Within DFT (r2SCAN), GaFeMn2 [Fm-3m, No. 225] is found to have a volume of 13 Å³ per atom.
Within DFT (r2SCAN), Sn4Pd2CeSr [Amm2, No. 38] is found to have a volume of 26 Å³ per atom.
Within DFT (r2SCAN), Ga3O3N [R-3m] is found to have a volume of 10 Å³ per atom.
Within DFT (r2SCAN), Fe4Zr3As4 [Pm, No. 6] is found to have a volume of 17 Å³ per atom.
TaYbRa2O6 [Fm-3m, No. 225] was studied in DFT (r2SCAN), where its volume equals 15 Å³ per atom.
Within DFT (r2SCAN), Zn5Au4Ag [P4/mmm, No. 123] is found to have a volume of 16 Å³ per atom.
Within DFT (r2SCAN), ScAlWO6 [P-31c] is found to have a volume of 11 Å³ per atom.
Within r2SCAN+rVV10, C11H11FO2 [P21, No. 4] is found to have a volume of 8 Å³ per atom.
Within r2SCAN+U, Ti2Ba3O6 [I4/mmm, No. 139] is found to have a volume of 16 Å³ per atom.
Within DFT (r2SCAN), Hf3V4P4 [Immm] is found to have a volume of 15 Å³ per atom.
Within DFT (r2SCAN), SrRh2SnSb [P4/nmm] is found to have a volume of 22 Å³ per atom.
Within DFT (r2SCAN), BiNF3 [C2/c, No. 15] is found to have a volume of 17 Å³ per atom.
In2ErLiCl6 [P21/c, No. 14] was studied in r2SCAN+rVV10, where its volume equals 26 Å³ per atom.
Within DFT (r2SCAN), Al4Au3CuY2 [P-4m2, No. 115] is found to have a volume of 19 Å³ per atom.
Within DFT (r2SCAN), Zr2V2Rh [I4/mmm] is found to have a volume of 17 Å³ per atom.
Sn2Cd3Rb2S8 [P-1, No. 2] was studied in r2SCAN+rVV10, where its volume equals 28 Å³ per atom.
Nb2Tl4S11 [P-1, No. 2] was studied in r2SCAN+rVV10, where its volume equals 25 Å³ per atom. In the lab, it shows a volume of 25.44 Å³/atom (diffraction).
MgHBr [Pbca, No. 61] was studied in r2SCAN+rVV10, where its volume equals 19 Å³ per atom.
Cu2NdLaO2Te2 [P4mm, No. 99] was studied in DFT (r2SCAN), where its volume equals 20 Å³ per atom.
Within DFT (r2SCAN), Zn5Ta [Cmmm, No. 65] is found to have a volume of 15 Å³ per atom.
ruarsite (RuAsS) [P21/c, No. 14] was studied in DFT (r2SCAN), where its volume equals 16 Å³ per atom.
In2ScY6 [C2/m, No. 12] was studied in DFT (r2SCAN), where its volume equals 29 Å³ per atom.
Bi12Ir4Sr [Im-3, No. 204] was studied in r2SCAN+rVV10, where its volume equals 27 Å³ per atom.
C4H6CoN14 [P-1, No. 2] was studied in r2SCAN+rVV10, where its volume equals 10 Å³ per atom. Experimentally, it has a volume of 10.45 Å³/atom (293 K, diffraction).
BaSmCuO5B [P4bm, No. 100] was studied in r2SCAN+U, where its volume equals 12 Å³ per atom.
Within r2SCAN+rVV10, MgRb2P2Se6 [P21/c, No. 14] is found to have a volume of 29 Å³ per atom.
Within r2SCAN+U, CoCuRb2F6 [Cmmm, No. 65] is found to have a volume of 14 Å³ per atom.
Gd3OsO7 [Amm2] was studied in DFT (r2SCAN), where its volume equals 13 Å³ per atom. In experiments on Gd3OsO7 (Cmcm), the volume is 13.33 Å³/atom (diffraction).
NpHgTl2I6 [R3, No. 146] was studied in r2SCAN+rVV10, where its volume equals 47 Å³ per atom.
Within r2SCAN+rVV10, Ag3Dy2CsTe5 [Cmcm, No. 63] is found to have a volume of 31 Å³ per atom. When it is measured, the volume is 30.92 Å³/atom (293 K, diffraction).
YSc4Se5 [Immm] was studied in DFT (r2SCAN), where its volume equals 21 Å³ per atom.
SrLaAuS3 [Cmcm] was studied in DFT (r2SCAN), where its volume equals 25 Å³ per atom.